hexagonal B₄SSc₄Si (P6̄m2), (202̄3)-oriented surface by DFT-r2SCAN -> surface energy per unit area 1.7 J/m2
RbAlV3O8 (Cm) by r2SCAN+U (remark: the magnetic order is undecided) -> magnetization M 0.2 μ_B/atom
hexagonal AlB₈Mg₂Zr (P6/mmm) by DFT-r2SCAN -> bulk modulus B 179 GPa
CuPt-ordered In₀.₅Ga₀.₅As (R3m) by r2SCAN+rVV10 -> shear modulus 36 GPa, Young's modulus 90 GPa
cubic Be₃N₄W (P4̄3m), temperature: 300 by DFT-r2SCAN -> max. principal κL (300 K, BTE, r2SCAN) 54.47 W/m·K, Tr(κL)/3 of the isotopically pure material at room temperature (BTE, r2SCAN functional) 55.84 W/m·K, four-phonon scattering fraction for heat-carrying modes at room temperature from the Boltzmann transport equation with r2SCAN 3.3 %, phonon mean free path at 50% cumulative lattice thermal conductivity at room temperature (BTE, r2SCAN) 149.2 nm, κL along a at room temperature (BTE, r2SCAN) 54.47 W/m·K, BTE-calculated b-direction phonon thermal conductivity κph at room temperature in r2SCAN 54.47 W/m·K
tetragonal AsSTh (P4/nmm) by r2SCAN+rVV10 -> ρ 8.41 g cm⁻³, formation energy with respect to competing phases 19 meV atom⁻¹, E_coh 5.95 eV per atom, N(EF) 0.33 per eV per atom
Lu2ZrS5 (C2/m) by MPB, on r2SCAN+rVV10 with the gap of HSE06 -> minimum wavelength for anomalous GVD in a waveguide 820 nm
tetragonal HReV₂ (I4̄m2), (103)-oriented surface, same orientation, cut at a different position by DFT-r2SCAN -> surface energy per unit area 2.7 J/m2
orthorhombic In₂O₁₂W₃ (Pbcn) by DFT-r2SCAN -> magnetization M 0.0 μ_B/atom
Lu3Se4 (C2/m) by r2SCAN+rVV10 -> shear modulus 41 GPa, Young's modulus 100 GPa
Ga2SbP (I-42d), temperature: 300 by Boltzmann equation in r2SCAN -> κl,avg (300 K, phonon BTE, r2SCAN) 27.84 W/m·K, lattice thermal conductivity along the least conductive direction at room temperature (BTE, r2SCAN) 25.95 W/m·K, κL anisotropy (max/min) at room temperature from the r²SCAN phonon BTE 1.11, average phonon broadening relative to mode frequency at room temperature from the BTE with the r2SCAN functional 0.50 %, relative coherence contribution to the lattice thermal conductivity at room temperature (BTE, r2SCAN) 0.47 %
triclinic O₃W by r2SCANh -> magnetization M 0.0 μ_B/atom
Ca2RuC6 (R-3m) by DFT-HSE06 -> static relative permittivity 25
tetragonal KLiPSbZn (P4/nmm) by rev-vdW-DF2 -> atomic volume 22 A^3/atom
LiTa8Mo4N16 (P4/mmm) by r2SCAN+rVV10 -> width of the hyperbolic energy window 1.59 eV, CIE 1976 a,b chroma 16, L* colour parameter 79, red–green coordinate a* 11, b* 11, smallest eigenvalue of the plasma frequency tensor 1.73 eV
Cs2AgTaTe4 (Fddd) by r2SCAN+rVV10 -> formation energy from the elements -0.8 eV per atom
IrSi2 (Cmce) by rev-vdW-DF2 -> atomic volume 15 A^3/atom
Cs3KHf2O6 (Ama2) by DFT-r2SCAN -> ρ 5.98 g cm⁻³, formation energy with respect to competing phases 17 meV atom⁻¹, E_coh 5.42 eV per atom
monoclinic IrSiTe (P2₁/c) by HSEsol (remark: without LO-TO splitting) -> highest optical phonon frequency at Γ 494 cm-1
cubic IrSiV₆ (Pm3̄) by DFT-r2SCAN -> magnetization M 0.0 μ_B/atom
monoclinic Al₃Be₂Mn₂Rh₅Se₁₆ (P2/m) by DFT-HSE06 -> calculated minimum vertical gap between the valence and conduction bands 1.44 eV
orthorhombic Ag₃Au₂In (Pmmm) by DFT-r2SCAN -> bulk modulus B 107 GPa
cubic Bi₃Pb₄ (I4̄3d) by r2SCAN+rVV10 -> magnetization M 0.0 μ_B/atom
monoclinic Cs₃O₄RbSn (P2₁/c) by DFT-HSE06 -> calculated bandgap 3.9 eV
NaCd12In (Fm-3c) by DFT-r2SCAN -> ρ 7.38 g cm⁻³, formation energy with respect to competing phases 32 meV atom⁻¹, E_coh 1.18 eV per atom, N(EF) 0.30 per eV per atom
hexagonal Cu₃O₇PbTi₂ (P6₃/mcm), (112̄2)-oriented surface by DFT-r2SCAN -> E_vac − EF 5.0 eV
cubic NO₃Ti₄ (Pm3̄m) by DFT-r2SCAN -> optical transmission window width above the lowest-energy plasmon 0.72 eV, width of the hyperbolic energy window 0.00 eV, CIE 1976 a,b chroma 4, L* colour parameter 93, red–green coordinate a* -2, b* 3
orthorhombic AsBe₂N₃ (Imm2) by DFT-r2SCAN -> formation energy from the elements -0.7 eV per atom
tetragonal LaO₂TeY (I4mm) by DFT-r2SCAN -> formation energy from the elements -3.3 eV per atom
orthorhombic MgN₂Si by r2SCAN+rVV10 -> shear modulus 113 GPa, Young's modulus 283 GPa; vs experiment: shear modulus = 113 GPa (powder), Young's modulus = 281 GPa (ceramic)
rhombohedral As₂Cl₂Mg (R3̄m) by HSE06+D3 -> calculated bandgap 2.3 eV
monoclinic SSe₅ (C2), temperature: 600, bands: hse06, carriers: holes, doping: 19 by AMSET without the carriers' screening of phonons (r2SCAN's bands fitted to HSE06's, with spin-orbit coupling) -> Fröhlich scattering rate for holes in the pristine material at 600 K 41.9 per ps, thermoelectric power from AMSET for 10¹⁹ holes/cm³ at 600 K 504 uV/K